First-principles data

Q: What does DFT-LDA give for cubic CaGeO3 perovskite in Pm-3m?
A: The average volume per atom is 10 Å^3/atom.
In experiments on CaGeO3 (Pnma), the volume is 10.32 Å³/atom (diffraction).

Q: What does rigid-ion Morse (force field) give for Mg2SiGeO6 in C2/m?
A: The average volume per atom is 9 Å^3/atom.

Q: What does DFT-LDA give for intermetallic TiAg2 in P6/mmm?
A: The average volume per atom is 16 Å^3/atom.

Task: estimate the r²SCAN+D3(BJ) result for the hafnium titanium selenide Hf2TiSe6 in R-3 (under biaxial strain of -3% in the (0001) plane).
Answer: average volume per atom 23 Å^3/atom

Q: What does MACE-MPA-0 (machine-learned potential) give for β-Mg2V2O7?
A: The average volume per atom is 13 Å^3/atom.
Measurements on it find a volume of 12.13 Å³/atom (diffraction).

Q: What does vdW-DF2 give for the gallium oxide GaO in Imm2?
A: The average volume per atom is 17 Å^3/atom.

Task: estimate the GGA-PBEsol result for the silver copper aluminum selenide AgCuAl2Se4 in I-4.
Answer: average volume per atom 23 Å^3/atom

Task: estimate the GGA-PBEsol result for BaN2 in C2/c.
Answer: average volume per atom 18 Å^3/atom
In the lab, BaN2 (C2/c) shows a volume of 18.37 Å³/atom (295 K, diffraction).

Task: estimate the HSE result for Mg2Sn4S5Se in Pmm2.
Answer: average volume per atom 23 Å^3/atom

Task: estimate the MACE-MPA-0 (machine-learned potential) result for the silver silicide AgSi in Immm.
Answer: average volume per atom 18 Å^3/atom

Q: What does r²SCAN+SOC give for intermetallic Sr2Pt2Ga in C2/m?
A: The average volume per atom is 24 Å^3/atom.

Q: What does PET-MAD-S 1.6+D3(BJ) (machine-learned potential) give for the magnesium carbide MgC2 in C2/m?
A: The average volume per atom is 12 Å^3/atom.

Q: What does SevenNet-0+D3(BJ) (machine-learned potential) give for Ba2LaTaO6 in R-3?
A: The average volume per atom is 16 Å^3/atom.

Q: What does PET-OMat-S (machine-learned potential) give for B2 NiMn?
A: The average volume per atom is 12 Å^3/atom.
Experiment gives NiMn (Pm-3m) a volume of 13.23 Å³/atom (diffraction).

Q: What does GGA-PBEsol give for intermetallic LaMgZn2 in Amm2?
A: The average volume per atom is 23 Å^3/atom.

Task: estimate the vdW-DF2 result for the titanium silicide Ti5Si in R32.
Answer: average volume per atom 17 Å^3/atom

Q: What does GGA-PBEsol give for intermetallic Mg2Pd3Zn in P4/mmm?
A: The average volume per atom is 15 Å^3/atom.

Task: estimate the r²SCAN+D3(BJ) result for Ga2AlB2As5 in Cm.
Answer: average volume per atom 19 Å^3/atom

Task: estimate the WC result for Nb4GePN2 in P-6m2.
Answer: average volume per atom 14 Å^3/atom

Q: What does HSE give for PbSiGe4 in Cc?
A: The average volume per atom is 25 Å^3/atom.

Task: estimate the r²SCAN+SOC result for the cadmium tin oxide Cd2SnO4 in Pbam (under biaxial strain of +2.4% in the (100) plane).
Answer: average volume per atom 13 Å^3/atom
In the lab, unstrained Cd2SnO4 (Pbam) shows a volume of 12.51 Å³/atom (diffraction).

Q: What does SOGGA give for Sr2Ca2Mg2Sb3As in Cm?
A: The average volume per atom is 29 Å^3/atom.

Task: estimate the r²SCAN result for In4GaAsSb4 in Imm2.
Answer: average volume per atom 33 Å^3/atom

Q: What does PET-OMat-S (machine-learned potential) give for Sr6Bi3IBr2 in C2/m?
A: The average volume per atom is 40 Å^3/atom.

Q: What does PET-OMat-S (machine-learned potential) give for the magnesium indium aluminum telluride MgInAlTe4 in I-4 (-1% uniaxial strain parallel to [100])?
A: The average volume per atom is 35 Å^3/atom.

Q: What does rVV10 give for the aluminum boride AlB2 in P6/mmm?
A: The average volume per atom is 9 Å^3/atom.

Task: estimate the HSE06+D3(BJ) result for TiTeSe2S2 in P-1 (under biaxial strain of +3.6% in the (100) plane).
Answer: average volume per atom 23 Å^3/atom

Task: estimate the WC result for the beryllium magnesium telluride Be3MgTe4 in P-43m.
Answer: average volume per atom 25 Å^3/atom

Q: What does PET-MAD-S 1.6+D3(BJ) (machine-learned potential) give for SbSeS in Cm?
A: The average volume per atom is 27 Å^3/atom.

Task: estimate the DFT-LDA result for NbRuIrCo in Pmmm (at 6 GPa).
Answer: average volume per atom 13 Å^3/atom

Task: estimate the MACE-MPA-0 (machine-learned potential) result for Ba3O2Te in P-3m1.
Answer: average volume per atom 28 Å^3/atom

Task: estimate the GGA-PBEsol result for Hf3Ge3N8 in R-3m (under biaxial strain of -1.5% in the (11-20) plane).
Answer: average volume per atom 11 Å^3/atom